Calculated properties

YMoSbO6 (P-421m)
functional: r²SCAN+rVV10
D_calc: 5.24 g/cc
cohesive energy (E_coh): 5.86 eV atom⁻¹

CsRbI2 (P4/mmm)
functional: r²SCAN+rVV10
magnetic moment per atom: 0.00 μB/atom

tetragonal potassium azide
functional: DFT (r2SCAN)
E_form: -0.20 eV atom⁻¹
experiment: formation enthalpy = -0.33 kcal/mol, or -0.00358 eV/atom

orthorhombic ZnCo₃O₄ (Pmn2₁)
functional: DFT (r2SCAN)
maximum local moment m_max: 2.36 μB
spontaneous magnetization: 0.00 T
energy by which FM order is favored over the best competing order: -61.2 meV per magnetic atom

tetragonal GdAuAl₃ (I4mm)
functional: the learned potential PET-OMATPES
ΔE_MLIP (lowest alternative structure found minus the crystal, each at its MLIP-relaxed geometry): 126 meV/atom

LiAlCrVO7 (C2)
functional: DFT (r2SCAN)
remark: the magnetic order is undecided
maximum local moment m_max: 0.78 μB
spontaneous magnetization: 0.09 T
energy by which FM order is favored over the best competing order: 0.0 meV per magnetic atom

orthorhombic NaSr₃Zn₅ (Fdd2)
functional: DFT (r2SCAN)
magnetic moment per atom: 0.00 μB/atom

hexagonal USeS (P6̄2m)
functional: DFT (r2SCAN)
D_calc: 8.73 g/cc
energy relative to competing phases: 22 meV/atom
cohesive energy (E_coh): 5.35 eV atom⁻¹
total DOS at the Fermi energy: 0.12 per eV per atom

MnMoBr5 (C2/m)
functional: r²SCAN+U+rVV10
D_calc: 4.30 g/cc

triclinic V₇O₁₅ (P1)
functional: hybrid DFT (HSE06)
magnetic moment per atom: 0.14 μB/atom

Pb2XeI2F2 (I4/mmm)
functional: r²SCAN+rVV10
V/N: 30.7 A^3/atom

Be2Al (P63/mmc)
functional: DFT (r2SCAN)
D_calc: 2.41 g/cc
cohesive energy (E_coh): 3.67 eV atom⁻¹
total DOS at the Fermi energy: 0.31 per eV per atom

tetragonal Zr₃Cr₄Ge₄ (I4/mmm)
functional: DFT (PBEsol)
E_form: -0.42 eV atom⁻¹

cubic DyAu₄In (F4̄3m)
functional: DFT (PBE)
rigidity modulus: 30 GPa
Young's modulus E: 82 GPa

ScHf3AuZn (P4mm)
functional: DFT (r2SCAN)
E_form: -0.34 eV atom⁻¹

tetragonal Li₅GaSe₄ (I4̄2m)
functional: HSEsol
calculated direct gap E_g^dir: 3.73 eV
D_calc: 3.40 g/cc
energy relative to competing phases: 17 meV/atom
experiment: Li5GaSe4 (monoclinic Li5GaS4-type, P21/m): band gap = 3.2 eV (powder, diffuse reflectance spectroscopy)

Na5Pu3O12 (R3)
functional: DFT (r2SCAN)
E_form: -2.42 eV atom⁻¹

hexagonal Na₂Ni₁₂As₇ (P6̄)
functional: DFT (r2SCAN)
E_form: -0.34 eV atom⁻¹

6H-Ba₃Fe₂TeO₉
functional: r²SCAN+U
D_calc: 6.45 g/cc
energy relative to competing phases: 41 meV/atom

Ti2Si (I4/mcm)
functional: DFT (PBE)
D_calc: 4.39 g/cc
energy relative to competing phases: 5 meV/atom
cohesive energy (E_coh): 5.72 eV atom⁻¹
total DOS at the Fermi energy: 0.49 per eV per atom

trigonal NaCuCdSe₂ (P3m1)
functional: DFT (r2SCAN)
calculated band gap: 0.24 eV

hexagonal Fe₃O₃(BO₃) (P6₃/m)
functional: DFT (r2SCAN)
magnetic moment per atom: 0.00 μB/atom

Mn2O5 (Cmmm)
functional: r²SCAN+U
V/N: 11.3 A^3/atom

monoclinic Sb₂OSe₂ (C2/m)
functional: vdW-DF-cx
V/N: 23.2 A^3/atom